DFT results

When HoRh (space group Pm-3m) is calculated with rev-vdW-DF2, the lattice constant a is 3.380 Å. In the lab, it shows a = 3.377 Å (CsCl type, 298 K).
When columbite-type Nb<sub>2</sub>CaO<sub>6</sub> is calculated with DFT (PBE), the lattice constant a is 15.088 Å and the lattice constant b is 5.920 Å. In experiments on it, a = 14.94, b = 5.73, c = 5.22 Å (single crystal, single-crystal X-ray photographs, on the paper's own axes).